First-principles data

Experiment gives unstrained WMoS4 (alloy, P63/mmc) a band gap of 1.4 eV (photoluminescence at ambient conditions). WMoS4 [P-6m2] (ε_[11-20] = +3%, uniaxial) was studied in HSE06@PBE, where its computed band-gap energy equals 1.4 eV. In experiments on ZrO2 (phase not stated), the band gap is 5.8 eV (gate oxide). rutile-type ZrO2 was studied in PW91, where its computed band-gap energy equals 3.6 eV. Measurements on Ga3AlN4 (alloy, P63mc) find a band gap of 3.95 eV (film, 106 nm, 300 K, spectroscopic ellipsometry). Ga3AlN4 [P3m1] (biaxially strained by -0.5% in the (0001) plane) was studied in GW (G0W0@PBEsol), where its computed band-gap energy equals 3.8 eV. Hf2Zr3VN6 [C2] (ε_[010] = -3%, uniaxial) was studied in r²SCAN+SOC, where its computed band-gap energy equals 0.0 eV. In the lab, unstrained Cs2SnBr3I3 (cubic, Fm-3m) shows a band gap of 1.43 eV. Within PBE+D3(BJ), Cs2SnBr3I3 [Fmm2] (+2.25% biaxial strain in the (001) plane, other dimensions held) is found to have a computed band-gap energy of 0.7 eV. When unstrained CaF2 (Fm-3m) is measured, the band gap is 11.8 eV (indirect). Within GW (G0W0@PBE), CaF2 [Fm-3m] (-0.75% uniaxial strain along [110]) is found to have a computed band-gap energy of 10.5 eV. Within HSE06@PBE, NaLuO2 [I41/amd] (biaxially strained by +2.25% in the (001) plane) is found to have a computed band-gap energy of 5.7 eV. V4Ni4SnSi3 [P-43m] was studied in r²SCAN (remark: doubtful), where its computed band-gap energy equals 0.0 eV. CsGaBrF2 [Imm2] was studied in GGA-PBE, where its computed band-gap energy equals 3.2 eV. Within GGA-PBE, B4N2AsP [P1] is found to have a computed band-gap energy of 0.0 eV. As measured, GaP (F-43m) has a band gap of 2.24 eV (p-type). zinc-blende GaP [F-43m] (on the lattice of AlP) was studied in GW (G0W0@PBE), where its computed band-gap energy equals 2.1 eV. In experiments on PbS0.5Se0.5 (alloy, Fm-3m), the band gap is 0.33 eV (300 K). Within LDA, Pb2SSe [P-1] (C2/m configuration) (remark: doubtful: the gap is so narrow that the bands may be crossed or inverted) is found to have a computed band-gap energy of 0.1 eV.